[PET-OMat-S (machine-learned potential)] CuInSe2 (copper indium selenide) in P-4m2, #115, +2% (001) biaxial strain: volume = 25.7 Å³/atom; vs measured: unstrained CuInSe2 (I-42d): volume = 24.26 Å³/atom (diffraction)
[LDA] Cs2PdF6 (cesium palladium fluoride) in Fm-3m, #225, in the unit cell of Rb2PdF6: hole mass (harmonic mean over directions) = 2.146 m_e
[PBE+D3(BJ)] ZrSnS2Se2 in P2/m, #10, +3% (100) biaxial strain (remark: doubtful: the average over energy may be far from the value at the Fermi level itself, and can even change the other way): density of states within about 0.2 eV of the Fermi level = 0.202 states/eV per atom
[PBEsol] Sn2CdP2 (tin cadmium phosphide) in P4mm, #99, at 10 GPa: volume = 23.3 Å³/atom
[r2SCAN] W3Ge2Si4 in Cm, #8, +0.75% (100) biaxial strain (remark: doubtful): density of states within about 0.2 eV of the Fermi level = 0.092 states/eV per atom
[PBEsol] MgO in Fm-3m: static permittivity = 10.4; vs measured: static permittivity = 9.8 (bulk)
[PW91] wurtzite ZnO in P63mc, #186, +1.5% (0001) biaxial strain: volume = 12.4 Å³/atom; vs measured: unstrained ZnO (P63mc): volume = 11.80 Å³/atom (diffraction)
[HSE06@PBE] Na3OI in Pm-3m: computed smallest direct gap = 3.482 eV